DFT results

formula  symmetry  case  experiment  theory  remark  calculated smallest direct gap [eV]
LaAuS2  C2/m  (010) surface, 6.9 Å film  -  DFT-HSE06  -  2.454
Ba2BiNbO6  C2/m  (010) surface, 12.0 Å film  Ba2BiNbO6 (double perovskite, R-3): smallest direct gap = 3.24 eV (film, UV-vis transmission and reflection)  DFT-HSE06  -  3.742
CuCd2InSe4  Cm  (010) surface, 10.5 Å film  bulk CuCd2InSe4 (alloy, F-43m): band gap = 1.05 eV  HISS  -  1.788
ordered PdSe0.5S1.5  P21  -  -  DFT-HSE06  doubtful: it relaxed to a cell whose proportions differ from the given one's by over 8%  2.274